Calculated properties

hexagonal-diamond Ge, P = 3 GPa by DFT (PBEsol) -> elastic modulus C44 39.38 GPa, Poisson's ratio from the Hill-averaged bulk and shear moduli 0.251, aggregate compressional wave velocity V_P 5.161 km s⁻¹, polycrystalline shear wave velocity 2.976 km s⁻¹, Θ_D (elastic) 351.8 K [experiment: Ge (Fd-3m) at ambient pressure: Poisson's ratio = 0.207 (isotropic average of measured elastic constants), longitudinal speed of sound = 5400 m/s, transverse speed of sound = 3.26 km/s; Ge (diamond cubic, Fd-3m) at ambient pressure: Debye temperature = 378 K (calorimetric, from low-temperature heat capacity)]
ordered Si₀.₅Ge₀.₂₅Sn₀.₂₅ (P4̄m2), (001) in-plane biaxial strain of -0.5% by PET-OMat-S (machine-learned potential) -> cell volume per atom 25 Å³ per atom
NbGe₃ (I4/mmm), in the unit cell of NbGa₃ by WC -> calculated electronic band gap 0.0 eV
ordered Sn₀.₁₂₅Si₀.₈₇₅ (P3m1), in the unit cell of GeSi₇ by r2SCAN meta-GGA -> electronic DOS in a window of about ±0.2 eV centered on the Fermi energy 0.089 states/eV per atom